{"formula": "Au3ZnAl", "sg": "Cmcm", "xc": "r²SCAN", "cell volume per atom [Å³ per atom]": 16}
{"formula": "Y2Rh4Ge3", "sg": "Cmce", "xc": "r²SCAN", "cell volume per atom [Å³ per atom]": 17}
{"formula": "TaFe2Ni9", "sg": "P4/mmm", "xc": "r²SCAN", "cell volume per atom [Å³ per atom]": 11}
{"formula": "Ni3Pd", "sg": "P63/mmc", "xc": "r²SCAN", "cell volume per atom [Å³ per atom]": 12}
{"formula": "Rb3Na2ZnF9", "sg": "P-3m1", "xc": "r²SCAN", "cell volume per atom [Å³ per atom]": 15}
{"formula": "Sc3TeSe", "sg": "P21/m", "xc": "r²SCAN", "cell volume per atom [Å³ per atom]": 23}
{"formula": "MnBr3", "sg": "P-1", "xc": "r²SCAN+U+rVV10", "cell volume per atom [Å³ per atom]": 28}
{"formula": "KInP", "sg": "C2/m", "xc": "r²SCAN+rVV10", "cell volume per atom [Å³ per atom]": 29}
{"formula": "Nb2Co3Pt4", "sg": "C2/m", "xc": "r²SCAN", "cell volume per atom [Å³ per atom]": 14}
{"formula": "Rb2K2PdO4", "sg": "C2/m", "xc": "r²SCAN", "cell volume per atom [Å³ per atom]": 20}
{"formula": "FeNb2O6", "sg": "P42/mnm", "xc": "r²SCAN+U", "cell volume per atom [Å³ per atom]": 12, "measured": "FeNb2O6 (Pbcn): volume 11.43 Å³/atom (diffraction)"}
{"formula": "Ag2CuMnCl6", "sg": "R3", "xc": "r²SCAN+U+rVV10", "cell volume per atom [Å³ per atom]": 22}